First-principles data

Co₂OTe (space group P3m1, #156) by GGA-PBEsol => volume 15 Å^3/atom
Al₄P₃N (space group Amm2, #38) by MACE-MPA-0 (machine-learned potential) => volume 18 Å^3/atom
tripotassium vanadate (space group I4̄2m, #121), at 4 GPa by GGA-PBE => volume 19 Å^3/atom [lab value: K3VO4 (I-42m) at ambient pressure: volume = 17.82 Å³/atom (diffraction)]
ScBa₂NbO₆ (space group P4/mmm, #123), -1.6% biaxial strain in the (001) plane by r²SCAN => volume 14 Å^3/atom
MgCd₂SnO₄ (space group Amm2, #38), -2% uniaxial strain along [010] by PBE+D3(BJ) => volume 15 Å^3/atom
zinc-blende GaSb (space group F-43m) by GGA-PBE => volume 30 Å^3/atom
zinc-blende copper iodide, -1.5% biaxial strain in the (111) plane by PET-OMAD-S (machine-learned potential) => volume 26 Å^3/atom [lab value: unstrained CuI (F-43m): volume = 27.74 Å³/atom (diffraction)]
WNb₃S₇Se (space group P3m1, #156) by rev-vdW-DF2 => volume 19 Å^3/atom